compound	symmetry	system	functional	remark	result	experiment
Cu5NiSn2	I4/mmm, No. 139	-	PET-OMat-S (machine-learned potential)	-	E_form 0.00 eV atom⁻¹	-
TaW2VP4	P-6m2, No. 187	-	PBEsol	-	DOS within ~0.2 eV of E_F 0.462 states/eV per atom; Voigt–Reuss–Hill shear modulus 144.6 GPa; modulus of elasticity (Hill average) 358.1 GPa; elastic modulus C11 345.2 GPa; elastic modulus C12 120.0 GPa; elastic modulus C13 175.7 GPa	-
Cd4SSe2Te	P4/mmm, No. 123	-	PBEsol	-	lowest optical-branch frequency at the BZ center (negative for an imaginary mode) 14.14 1/cm	-
Ba2CaSe3	P-3m1, No. 164	in the Ba2CaTe3 lattice	PBEsol	-	calculated E_g^dir 2.219 eV	-
Cs2K2ZnP2	R-3m, No. 166	-	HSE06	-	calculated energy band gap 1.50 eV	-
CdSbP	C2, No. 5	-	B3LYP	-	Voigt–Reuss–Hill shear modulus 19.62 GPa; modulus of elasticity (Hill average) 48.98 GPa; Poisson's ratio (Hill) 0.248; polycrystalline longitudinal sound velocity 3.396 km/s; transverse acoustic velocity v_T in polycrystalline form 1.966 km/s; Debye temperature from elastic constants 211.7 K	-
InGaN2	R3m	-	LDA	-	calculated E_g^dir 0.223 eV	In0.5Ga0.5N (alloy, wurtzite, P63mc): band gap = 1.75 eV (film, 295 K, optical absorption)
WV4C5	P-6m2, No. 187	-	PBEsol	-	elastic modulus C33 763.8 GPa; elastic modulus C44 114.2 GPa; Poisson's ratio (Hill) 0.287; polycrystalline longitudinal sound velocity 8.176 km/s; transverse acoustic velocity v_T in polycrystalline form 4.467 km/s; Debye temperature from elastic constants 705.1 K	-
GaAl2NP2	P3m1, No. 156	(0001) in-plane biaxial strain of +0.5%	PBEsol	-	elastic strain energy 0.517 meV per atom; mean in-plane stress (negative in compression) 1.029 GPa	-
CaPd2Sb	R-3m, No. 166	in the SrPd2Sb lattice	BEEF-vdW	-	DOS within ~0.2 eV of E_F 0.473 states/eV per atom; Fermi velocity averaged over the Fermi surface 5.787 10⁵ m/s	-
TiGaTa2C4	P2/m	-	r2SCAN+D3(BJ)+SOC	-	E_form -0.33 eV atom⁻¹	-
Na2TlBiIBr5	P1, No. 1	-	r2SCAN	-	crystal density 4.620 g/cc; average nearest-neighbor distance ⟨d_NN⟩ 2.945 Å; lattice parameter along the a axis 7.556 Å; unit cell dimension b 7.622 Å; c-axis length 8.211 Å; average distance d_avg from I to the 4 nearest atoms 3.222 Å	-
Mg2LaHg2	Fmmm, No. 69	-	PBEsol	-	V/N 24.7 Å^3/atom	-
PbTiO3	Imma, No. 74	-	HSE06	-	calculated E_g^dir 3.219 eV	-
In2Al2PSb2As	C2	-	HSE06	-	crystal density 4.724 g/cc; average nearest-neighbor distance ⟨d_NN⟩ 2.525 Å; lattice parameter along the a axis 8.566 Å; unit cell dimension b 12.10 Å; c-axis length 6.056 Å; cell angle beta (conventional cell) 134.8 deg	-
Rb2AgIrCl6	I4/m, No. 87	-	r2SCAN	-	lowest optical-branch frequency at the BZ center (negative for an imaginary mode) 42.58 1/cm	-
Ru2CoAl4	R-3m, No. 166	[11-20] axis strained by +2%, remaining dimensions unchanged	r2SCAN	-	lowest optical-branch frequency at the BZ center (negative for an imaginary mode) 99.06 1/cm	-
InTaO4	C2/m, No. 12	-	optB86b-vdW	doubtful: it includes the strain energy of another functional's geometry	E_form -2.49 eV atom⁻¹	-
Mg2PAs3	Cmc21	-	PET-OMAD-S (machine-learned potential)	-	E_form -0.19 eV atom⁻¹	-
Na2WO4	I-42m	-	HSE06	-	lattice parameter along the a axis 5.619 Å; c-axis length 8.528 Å; crystal density 3.625 g/cc; average nearest-neighbor distance ⟨d_NN⟩ 1.934 Å	-
TaIr	I4_1/amd, No. 141	-	r2SCAN+rVV10	-	DOS within ~0.2 eV of E_F 0.502 states/eV per atom; Fermi velocity averaged over the Fermi surface 5.009 10⁵ m/s	-
MoPt2-type VPt2	-	(001) biaxial strain, ε_∥ = +2%, ε_⊥ = 0	LAK	-	DOS within ~0.2 eV of E_F 0.690 states/eV per atom; Fermi velocity averaged over the Fermi surface 4.675 10⁵ m/s	-
Lu2RhNi	P4/mmm, No. 123	-	MS-PBEl	-	E_form -0.67 eV atom⁻¹	-
In2GaAuO6	P-1	-	PBEsol	-	E_form -1.30 eV atom⁻¹	-